When unstrained AlN (P63mc) is measured, the volume is 10.43 Å³/atom (diffraction). PET-MAD-S 1.6 (machine-learned potential) predicts that AlN (P42/mnm) (-3% uniaxial strain along [110]) has a volume of 10.6 Å^3/atom.
WC predicts that SnSi2 (I41/amd) (on the lattice of GeSi2) has a theoretical bandgap of 0.00 eV.
HSE06 predicts that Mg2SeTe (No. 156) has a theoretical lowest direct band-gap energy E_dir of 2.631 eV.
PBEsol gives NbTaGa2Ba2O10 (No. 2) ((001) biaxial strain, ε = +2.4%) a volume of 14.7 Å^3/atom.
RS-DDH predicts that Rb2PdOSe (Imm2) (+3.6% shear strain between [010] and [001]) has a theoretical lowest direct band-gap energy E_dir of 3.204 eV.
r2SCAN+D4 gives CuInSiS4 (I-4) (+1% biaxial strain in the (001) plane, other dimensions held) a strain-induced change in total energy of 1.306 meV/atom and an average of the two in-plane principal stresses (tension taken as positive) of 0.955 GPa.
rigid-ion Morse (force field) predicts that TiAl2MgO6 (No. 146) (-1.2% uniaxial deformation along [0001]) has a volume of 9.3 Å^3/atom.
r2SCAN predicts that TiAl3 (Pmmm) (remark: without LO-TO splitting) has a highest-frequency Γ mode without LO–TO splitting of 344 cm⁻¹.
MS-B86bl gives ScY2Ag (No. 123) a volume of 27.0 Å^3/atom.
rMS-RPBEl predicts that Sr3ZnO (Pm-3m) (on the lattice of Ca3ZnO) has a DOS near EF (about ±0.2 eV) of 0.906 states/eV per atom.
PET-OMAD-S (machine-learned potential) predicts that AlLaSi (No. 109) has a polycrystalline shear modulus in the Voigt-Reuss-Hill approximation of 44.22 GPa, a VRH Young's modulus of 111.8 GPa, a C11 of 114.9 GPa, a C12 of 54.26 GPa, a C13 of 57.46 GPa and a C33 of 150.5 GPa.
r2SCAN predicts that Te3Se5O18 (No. 146) (remark: doubtful: it includes the strain energy of another functional's geometry) has a ΔE_mix vs. R-3 Te4O9 and R-3 Se4O9 of 50.33 meV/atom.
PBEsol gives BiAgOTe (No. 67) (at a pressure of 1.5 GPa) (remark: without LO-TO splitting) a highest-frequency Γ mode without LO–TO splitting of 379 cm⁻¹.
r2SCAN gives Ag2SrBaAs2 (No. 164) a volume of 26.3 Å^3/atom.
PET-OMAD-S (machine-learned potential) predicts that GaAl5 (No. 5) (remark: doubtful: the cell and its end members may not have kept one structure) has an enthalpy of mixing ΔH_mix with respect to pure R-3m gallium and R-3m aluminum of -30.07 meV/atom.
HSE06 predicts that MgZrN2 (I41/amd) (-1% biaxial strain in the (001) plane) has a theoretical bandgap of 1.65 eV.
optB88-vdW gives AgAuRb2Se2 (No. 12) (remark: without LO-TO splitting) a highest-frequency Γ mode without LO–TO splitting of 246 cm⁻¹.
PBEsol predicts that YScO3 (R3c) has a volume of 12.7 Å^3/atom.
EAM (force field) predicts that Ti2MoPd (P4/mmm) has a bulk modulus B0 of 158 GPa.
LAK predicts that In3Al2P2As3 (Imm2) has a CBM effective mass of 0.12 m₀.
PET-MAD-S 1.6 (machine-learned potential) gives GaAlAg2S2Te2 (No. 1) an E_form of -0.57 eV atom⁻¹.
LDA predicts that BiCa4S2I (No. 139) (remark: doubtful) has an orientationally averaged effective hole mass (harmonic average) of 0.315 m₀.
PBEsol gives Sc2C (No. 141) (at the lattice parameters of Sc2O) a DOS near EF (about ±0.2 eV) of 0.748 states/eV per atom, a free-carrier plasma energy averaged over all directions of 2.637 eV, an in-plane Drude plasma frequency of 2.734 eV, a c-axis Drude plasma frequency of 2.433 eV, a product of resistivity and electron mean free path, averaged over directions of 17.19 10⁻¹⁶ Ω m² and a ρλ perpendicular to the c-axis of 15.27 10⁻¹⁶ Ω m².
HSE06 gives YWN3 (Pm) (+1.2% biaxial strain in the (001) plane) a theoretical bandgap of 1.64 eV.